Calculated properties

[LAK] Sb3V3N8 (Pm): computed minimum direct band gap = 0.979 eV
[WC] Ga2 N3 Y1 (Cm), at p = 7.5 GPa: computed minimum direct band gap = 1.569 eV
[WC] Ca1 Cu1 Ga1 P2 (I4̄m2): lowest zone-center optical phonon frequency (negative if imaginary) = 93.06 cm⁻¹
[GGA-PBEsol] cubic VFeSb: ρ_calc = 8.102 g cm⁻³, average nearest-neighbor distance = 2.478 Å, unit-cell parameter a = 5.722 Å, average nearest-neighbor distance at the 4-coordinate V site = 2.478 Å [measured: a = 5.83 Å (half-Heusler)]
[GGA-PBE] C2 Si1 V1 (R3m): DOS within ~0.2 eV of EF = 0.533 states/eV per atom, average Fermi velocity = 2.555 10⁵ m/s
[GGA-PBE] ordered Hf₀.₅Zr₀.₅O₂ (Pmmn), uniaxial strain ∥ [100]: +0.5%: computed electronic band gap = 4.2 eV
[DFT-LDA] As1 B2 Ga1 N4 (Pm): formation energy per atom = -0.4 eV atom⁻¹
[r2SCAN+rVV10] Pb1 Sc2 Te4 (R3̄m): lowest zone-center optical phonon frequency (negative if imaginary) = 40.65 cm⁻¹
[MACE-MPA-0 (machine-learned potential)] BNbSi2 (R3m), at 8 GPa (remark: doubtful: it relaxed to a cell whose proportions differ from the given one's by over 8%): mean atomic volume = 13 Å³/atom
[PBE+D3(BJ)] Pt3 Se4 Te4 Ti1 (P3m1): formation energy per atom = -0.4 eV atom⁻¹
[r2SCAN+rVV10] Ni1 O1 (Cmce), lattice parameters set to SnO values (remark: doubtful: so small a gap may close between the k-points): computed electronic band gap = 0.1 eV [measured: unstrained Ni1 O1 (Fm-3m): band gap 3.6 eV]
[GGA-PBE] InGaNAs (P3m1) (remark: without LO-TO splitting): ω_max(Γ) = 558 cm⁻¹
[GGA-PBEsol] Ce2 Ni1 Si3 (P6̄m2), uniaxial strain ∥ [112̄0]: +1.5% (remark: doubtful): DOS within ~0.2 eV of EF = 1.031 states/eV per atom
[GGA-PBEsol] K2WAgI6 (Fm-3m): mean atomic volume = 36 Å³/atom
[revPBE] LiNbS3 (R3c): computed minimum direct band gap = 0.722 eV
[GGA-PBE] Ge1 Ir1 Ni1 Si1 (Pm): mean atomic volume = 14 Å³/atom
[HSE] ordered Hf₀.₇₅Ti₀.₂₅O₂ (P4̄3m): computed electronic band gap = 5.0 eV
[GGA-PBEsol] ordered Ba₀.₅Sr₀.₅HfO₃ (P4/mmm): formation energy per atom = -3.5 eV atom⁻¹
[GGA-PBE] As5 Ga4 In2 P1 (Pm), (001) plane strained biaxially by +1.6%: unit-cell parameter a = 7.298 Å, length of lattice vector b = 4.209 Å, cell parameter along the c axis = 10.05 Å, ρ_calc = 4.917 g cm⁻³, average nearest-neighbor distance = 2.495 Å, minimum distance from As to its nearest neighbors = 2.476 Å
[CHGNet 0.3.0 (machine-learned potential)] HfZrPdPtSi2 (Pmc21), +0.8% biaxial strain in the (010) plane: mean atomic volume = 17 Å³/atom
[SevenNet-l3i5 (machine-learned potential)] Cd2 S6 Se1 Zn5 (R3m): shear modulus (VRH average) = 22.06 GPa, Hill Young's modulus EH = 59.20 GPa, C11 = 94.59 GPa, C12 = 45.01 GPa, C13 = 41.39 GPa, C33 = 116.9 GPa
[PET-MAD-S 1.6 (machine-learned potential)] Sn3C2Ge (I-4m2): formation energy per atom = 0.6 eV atom⁻¹
[DFT-LDA] ordered Si₀.₅Ge₀.₂₅Sn₀.₂₅ (Pmm2): lowest zone-center optical phonon frequency (negative if imaginary) = 75.62 cm⁻¹
[PET-MAD-S 1.6 (machine-learned potential)] As3 Sn4 (R3̄m), uniaxial strain ∥ [11̄00]: +3.6%: mean atomic volume = 26 Å³/atom [measured: unstrained As3 Sn4 (R-3m): volume 24.76 Å³/atom (diffraction)]
[DFT-LDA] C1 O5 Sb2 (Imm2): formation energy per atom = -1.4 eV atom⁻¹
[GGA-PBE] Cl4 K2 Pd1 (P4/mmm) (remark: doubtful): cell parameter along the c axis = 4.215 Å [measured: c = 4.1 Å (tetragonal)]
[GFN1-xTB (tight binding)] ordered Ga₀.₆Al₀.₄As₀.₈Sb₀.₂ (R3m), (0001) plane strained biaxially by +0.8%: E(ε) − E(0) = 1.101 meV per atom, mean in-plane stress (negative in compression) = 0.916 GPa
[PBE+D3(BJ)] Al1 B3 Ga2 P6 (Amm2) (remark: doubtful): hole conductivity effective mass (directional harmonic mean) = 0.792 m0
[SevenNet-l3i5 (machine-learned potential)] CuNi3Ag2Sn2 (Pmm2): mean atomic volume = 15 Å³/atom
[vdW-DF-cx] ordered Sr₀.₅Ca₀.₅RuO₃ (P4/mmm) (remark: doubtful): mean atomic volume = 12 Å³/atom
[GGA-PBE] Co3 Fe1 S8 (R3̄), +2% (0001) biaxial strain, out-of-plane dimension fixed: DOS within ~0.4 eV of EF = 0.434 states/eV per atom, DOS spin polarization near EF = 61.31 %, largest on-site spin moment = 0.895 Bohr magnetons, mean in-plane stress (negative in compression) = 5.473 GPa
[GGA-PBEsol] Pb2SeTe (C2/m), C2/m order: mean atomic volume = 31 Å³/atom